First-principles data

Within vdW-DF-C09, MoPt₃S₈ in C2/m (remark: not the ground state) is found to have a mean density of states in a window of roughly ±0.4 eV centred on EF of 0.353 states/eV per atom, a spin polarization near the Fermi level of 22.73 % and a largest atomic spin magnetic moment of 1.267 Bohr magnetons.
Nb₃GeO₆ in P6₃22 (+1.6% (0001) biaxial strain) was studied in r2SCAN meta-GGA, where its εzz (z normal to the (0001) plane) equals -0.563 %.
Within MS0, CoPtNi₂Al₄ in P4mm is found to have a mean density of states in a window of roughly ±0.2 eV centred on EF of 0.402 states/eV per atom, a spin polarization near the Fermi level of -3.02 % and a largest atomic spin magnetic moment of 0.938 Bohr magnetons.
Rh₆Pt in C2/m (uniaxially strained by -0.8% along [010]) was studied in PET-OMat-S (machine-learned potential), where its total energy per atom referenced to zero strain equals 0.774 meV per atom and its σ_uniaxial (tensile > 0) equals -2.187 GPa.
Within r2SCAN+D3(BJ), C₂H₄N₄ in P2₁/c (pressurized to 0.5 GPa) (remark: without LO-TO splitting) is found to have a highest Γ-point phonon frequency of 3345 cm⁻¹.
Within RPA@r2SCAN, TlAu2Sb in P4/mmm (remark: doubtful: it includes the strain energy of another functional's geometry) is found to have a heat of formation of 0.0 eV per atom.
Within PBEsol+D3(BJ), C15H15N3O2 in P-1 (at 3 GPa) is found to have an orientationally averaged effective hole mass (harmonic average) of 2.232 m_e.
Within HISS, PdCo3SiGe3 in Cm (-2.4% biaxial strain in the (100) plane) is found to have a V/N of 13 Å^3/atom.
Within r2SCAN meta-GGA, Mo₂TaNbAs₆ in Cm (pressurized to 6 GPa) is found to have a longest Nb bond length in the first coordination shell of 2.631 Å and a dilatation ΔV/V of -5.312 %.
Within SevenNet-0 (machine-learned potential), cubic spinel MgMn2O4 in Fd-3m is found to have a V/N of 11 Å^3/atom. In experiments on MgMn2O4 (I41/amd), the volume is 10.88 Å³/atom (diffraction).
Within HSE06 hybrid DFT, Y₄InGaN₂ in P-6m2 is found to have a mean density of states in a window of roughly ±0.2 eV centred on EF of 0.422 states/eV per atom, an arithmetic mean of the Voigt and Reuss shear moduli of 60.22 GPa, an E_VRH of 148.8 GPa, an elastic constant C11 of 172.3 GPa, an elastic constant C12 of 53.24 GPa and an elastic constant C13 of 53.46 GPa.
ZrS₃ in P2₁/m (uniaxially strained by -0.75% along [001]) was studied in HSE06+D3 (remark: doubtful), where its orientationally averaged effective hole mass (harmonic average) equals 0.777 m_e. Experiment gives unstrained ZrS3 (P21/m) a hole mass of 0.49 m_e (along a, nano-ARPES).